TaAl (R-3m) by revPBE => volume per atom 17.5 Å3/atom
Ni6MoSi6 (P6/mmm), +2.4% biaxial strain in the (0001) plane by MACE-MPA-0 (machine-learned potential) => lowest optical-branch frequency at the BZ center (negative for an imaginary mode) -67.26 cm^-1
TaNbO5 (C2/m), C2/m order with 100% unlike pairs by PBEsol (remark: doubtful: it includes the strain energy of another functional's geometry) => formation energy -2.69 eV/atom
Cd3HgS3Se (P3m1) by HSE06 => computed lowest direct bandgap 1.340 eV
Sn3S4Se2, 2D form, +0.5% biaxial strain in its plane by HSE06@PBE => computed energy band gap 1.79 eV
ScInAlN3 (P3m1), -0.5% biaxial strain in the (0001) plane by PBEsol => E_strain 0.927 meV/atom, average in-plane normal stress (+ tensile, − compressive) -2.520 GPa
BaAl2TiO6 (R32) by SevenNet-0+D3(BJ) (machine-learned potential) => lowest optical-branch frequency at the BZ center (negative for an imaginary mode) -300.2 cm^-1
ZnSn3O4, sheet by PBEsol => reciprocal of the direction-averaged inverse hole effective mass 4.556 m₀
Ti2HfC3 (I4/mmm) by SCAN => average DOS within approximately ±0.2 eV of the Fermi level 0.123 states/eV per atom
SnSSe, sheet by HSE03 => computed energy band gap 1.54 eV
Nd2NiSn3 (P6/mmm) by PBE => volume per atom 25.9 Å3/atom
Y2TaNbO8 (P-4m2), -0.5% biaxial strain in the (100) plane by PBEsol => volume per atom 14.5 Å3/atom
Mg2CdZnO4 (C2) by MACE-MPA-0 (machine-learned potential) => G_H 66.44 GPa, Hill-averaged Young's modulus 172.6 GPa, highest Γ-point phonon frequency of the simulation cell 574.2 cm^-1, energy relative to the R-3m ordering 12.00 meV/atom, ν_VRH 0.299, polycrystalline longitudinal sound velocity 6.430 km s⁻¹
fluorite-type cobalt disilicide, +1.6% biaxial strain in the (001) plane, other dimensions held by PBEsol => lowest optical-branch frequency at the BZ center (negative for an imaginary mode) 313.7 cm^-1
TiMo2ReS8 (P3m1), +3% biaxial strain in the (0001) plane by RPBE => magnetic moment 0.01 μ_B/atom
Ba3In2O5Cl2 (I4/mmm) by PW91 => G_H 29.34 GPa, Hill-averaged Young's modulus 76.28 GPa, second-order elastic constant C11 117.8 GPa, second-order elastic constant C12 78.55 GPa, second-order elastic constant C13 33.67 GPa
calcium disilicide (P4332), on the lattice of SrSi2 by PBE => average distance from each atom to its closest neighbor 2.687 Å, ⟨d_NN⟩ (Ca site, 8-fold coordination) 3.280 Å
silicon dioxide (P6222), -1% uniaxial strain along [0001] by r²SCAN => conduction-band effective mass 0.52 m₀; vs experimental value: SiO2 (amorphous): electron mass = 0.5 m_e (film, tunnelling effective mass, thermally grown thin oxide, Fowler-Nordheim tunnelling)
GeSi2 (Cm) by PBEsol (remark: doubtful) => conduction-band effective mass 0.26 m₀
SnSi7C8 (R3m) by PET-OMat-S+D3(BJ) (machine-learned potential) => volume per atom 10.9 Å3/atom
PtAsCu6 (Fm-3m) by vdW-DF-cx => formation energy -0.02 eV/atom
KTaO3 (Pm-3m), +1% biaxial strain in the (001) plane by SevenNet-l3i5 (machine-learned potential) => volume per atom 13.3 Å3/atom; vs experimental value: unstrained KTaO3 (Pm-3m): volume = 12.69 Å³/atom (298 K, diffraction)
Nb4CN3 (Pmm2) by PBE => formation energy -1.02 eV/atom
Li2SrTaNbO7 (I4mm) by SevenNet-l3i5 (machine-learned potential) => volume per atom 12.3 Å3/atom
CsCl-type CoFe by LDA (remark: doubtful: it includes the strain energy of another functional's geometry) => formation energy 0.02 eV/atom
NaVO2 (C2/m), +1.6% biaxial strain in the (100) plane by PBEsol => longest Na bond length in the first coordination shell 2.362 Å, out-of-plane strain normal to (100) -1.248 %
Zr2Nb3N5 (I4/mmm) by PET-OMat-S (machine-learned potential) => formation energy -1.27 eV/atom
A15 V3Co by RPBE (remark: doubtful) => average DOS within approximately ±0.2 eV of the Fermi level 0.765 states/eV per atom
MoTiS4, 2D form by PBE => average DOS within approximately ±0.2 eV of the Fermi level 0.544 states/eV per atom
WMo2ReSe8 (Pmm2) by optB88-vdW => formation energy -0.48 eV/atom
NbVC (P3m1), +4.5% biaxial strain in the (11-20) plane, other dimensions held by r²SCAN => average DOS within approximately ±0.2 eV of the Fermi level 0.418 states/eV per atom
CaAl2Si2 (P-3m1) by r2SCAN+rVV10 => average DOS within approximately ±0.2 eV of the Fermi level 0.102 states/eV per atom